1. monoclinic Ge₆Sn₂Se₇Te (Pm, #6): PET-OMAD-S (machine-learned potential) (remark: without LO-TO splitting) highest zone-center phonon frequency 189 cm⁻¹
2. Al3P2As (P3m1): MACE-MPA-0 (machine-learned potential) (remark: without LO-TO splitting) highest zone-center phonon frequency 430 cm⁻¹
3. trigonal HgZnTe₂ (P3m1, #156), on the lattice of CdZnTe2: GGA-PBE (remark: without LO-TO splitting) highest zone-center phonon frequency 164 cm⁻¹
4. tetragonal Ba₂ZrSnO₆ (P4/mmm, #123): rigid-ion Morse (force field) (remark: without LO-TO splitting) highest zone-center phonon frequency 839 cm⁻¹
5. monoclinic Pt₂SSeTe₂ (Pm, #6): optB88-vdW (remark: without LO-TO splitting) highest zone-center phonon frequency 259 cm⁻¹
6. orthorhombic AlC₂N (Pmm2, #25): PET-OMat-S (machine-learned potential) (remark: without LO-TO splitting) highest zone-center phonon frequency 1012 cm⁻¹
7. monoclinic HfTiO₄ (C2/m, #12): PET-OMat-S (machine-learned potential) (remark: without LO-TO splitting) highest zone-center phonon frequency 769 cm⁻¹
8. rhombohedral YAlO₃ (R3̄, #148): SevenNet-0 (machine-learned potential) (remark: without LO-TO splitting) highest zone-center phonon frequency 655 cm⁻¹
9. trigonal PtOTe (P3m1, #156): rev-vdW-DF2 (remark: without LO-TO splitting) highest zone-center phonon frequency 293 cm⁻¹
10. tetragonal Pb₂ZrSnO₆ (P4/mmm, #123): SevenNet-0 (machine-learned potential) (remark: without LO-TO splitting) highest zone-center phonon frequency 763 cm⁻¹
11. wurtzite CdSe (P6₃mc, #186): LDA (remark: without LO-TO splitting) highest zone-center phonon frequency 192 cm⁻¹
12. Ba2FeMoSe6 (I4/m): PET-OMat-S (machine-learned potential) (remark: without LO-TO splitting) highest zone-center phonon frequency 215 cm⁻¹
13. cubic LiIrZn₂ (Fm3̄m, #225): r²SCAN (remark: without LO-TO splitting) highest zone-center phonon frequency 384 cm⁻¹
14. zinc blende ZnS: GGA-PBEsol (remark: without LO-TO splitting) highest zone-center phonon frequency 279 cm⁻¹ [experimental value: highest zone-centre phonon = 276.9 cm⁻¹ (inelastic neutron scattering at room temperature)]
15. NbSe₂, two-dimensional crystal: r²SCAN (remark: without LO-TO splitting) highest zone-center phonon frequency 295 cm⁻¹
16. MnZnSeTe (P3m1): PET-OMat-S (machine-learned potential) (remark: not the ground state; without LO-TO splitting) highest zone-center phonon frequency 168 cm⁻¹
17. tetragonal TiAl₃ (P4/mmm, #123): PET-OMat-S (machine-learned potential) (remark: without LO-TO splitting) highest zone-center phonon frequency 312 cm⁻¹
18. trigonal InGaPAs (P3m1, #156): GGA-PBEsol (remark: without LO-TO splitting) highest zone-center phonon frequency 317 cm⁻¹
19. Sc2GaAl3N6 (Cm): MACE-MPA-0+D3(BJ) (machine-learned potential) (remark: without LO-TO splitting) highest zone-center phonon frequency 738 cm⁻¹
20. MgZn (P-6m2), +1.5% biaxial strain in the (0001) plane, other dimensions held: LDA (remark: without LO-TO splitting) highest zone-center phonon frequency 260 cm⁻¹
21. hexagonal NiS: AM05 (remark: without LO-TO splitting) highest zone-center phonon frequency 289 cm⁻¹ [experimental value: NiS (R3m): highest zone-centre phonon = 370 cm⁻¹ (Raman)]
22. tetragonal Pb₂CuTlO₅ (P4/mmm, #123): MACE-MPA-0 (machine-learned potential) (remark: without LO-TO splitting) highest zone-center phonon frequency 588 cm⁻¹
23. HfSSe, two-dimensional crystal, +0.75% biaxial strain in its plane: PET-MAD-S 1.6 (machine-learned potential) (remark: without LO-TO splitting) highest zone-center phonon frequency 299 cm⁻¹
24. SrTi3O6 (P4/mmm): MACE-MPA-0 (machine-learned potential) (remark: without LO-TO splitting) highest zone-center phonon frequency 722 cm⁻¹